First-principles data

## ε-InSe, ultrathin sheet, 1-layer-thick film
PBE0@PBE results
electron affinity χ: 3.81 eV
lab value: InSe (layered, R3m): electron affinity = 4.45 eV (few layers)

## rhombohedral ordered InAs₀.₈Sb₀.₂(112̄0) surface in #160, 8.7 Å thin film
DFT (LDA) results
electron affinity χ: 4.18 eV

## cubic Hg(001) surface in #229, 3.8 Å thin film
DFT (PBE) results
electron affinity χ: 3.30 eV

## monoclinic CaPbF₄(010) surface in #11, 5.6 Å thin film
HSE06@PBE results
electron affinity χ: 1.39 eV

## hexagonal BN in #187, ultrathin sheet, 2L
DFT (r2SCAN) results
remark: doubtful
electron affinity χ: 1.05 eV
lab value: BN (cubic, F-43m): electron affinity = -0.3 eV

## ordered InTe₀.₅S₀.₅, ultrathin sheet
DFT (r2SCAN) results
remark: doubtful
electron affinity χ: 3.72 eV

## orthorhombic BeZn₂S₂Te(010) surface in #44, 7.8 Å thin film
LAK results
electron affinity χ: 2.92 eV

## moganite (SiO₂) in #15, (001) facet, 10.3 Å thin film
DFT (PBEsol) results
electron affinity χ: 4.80 eV
lab value: SiO2 (amorphous): electron affinity = 0.9 eV (298 K)